First-principles data

| Crystal | Symmetry | System | Functional | Remark | Result | measured |
|---|---|---|---|---|---|---|
| hP12-WB2 | P63/mmc | - | r2SCAN meta-GGA | - | volume 9 Å³ per atom | volume = 8.91 Å³/atom (diffraction) |
| GeSb$_{2}$S$_{4}$ | - | free-standing 2D crystal | DFT-LDA | doubtful | ionization potential 6.0 eV | - |
| Ga5Al3N8 | Cm | -0.75% uniaxial strain along [001] | GGA-PBEsol | - | hole mass (harmonic mean over directions) 0.552 m_e; energy relative to the unstrained cell 0.596 meV/atom; uniaxial stress, positive in tension -2.225 GPa | - |
| ordered Ga$_{0.5}$Al$_{0.5}$P$_{0.875}$As$_{0.125}$ | P3m1 | +1% uniaxial strain along [0001], other dimensions held | GLLB-SC | - | hole mass (harmonic mean over directions) 0.307 m_e | - |